How well do first-principles methods describe Mg10Si3O14(OH)4 (Pnn2)?

### Volume
| source | value | notes |
|---|---|---|
| PBE0 | 8.88 Å³/atom | calculated |
| revPBE+D3 | 8.91 Å³/atom | calculated |
| r2SCANh | 8.8 Å³/atom | calculated |
| rVV10 | 9.18 Å³/atom | calculated |
| LDA | 8.6 Å³/atom | calculated |
| PBE | 9.19 Å³/atom | calculated |
| vdW-DF-cx | 9.01 Å³/atom | calculated |
| PBEsol | 8.93 Å³/atom | calculated |
| r²SCAN | 8.83 Å³/atom | calculated |
| HSE06 | 8.88 Å³/atom | calculated |
| r2SCAN, at 300 K with vibrations | 9.01 Å³/atom | calculated |
| r2SCAN0 | 8.7 Å³/atom | calculated |
| vdW-DF2 | 9.42 Å³/atom | calculated |
| PBE+D3 | 8.94 Å³/atom | calculated |
| lab | 8.94 Å³/atom | diffraction |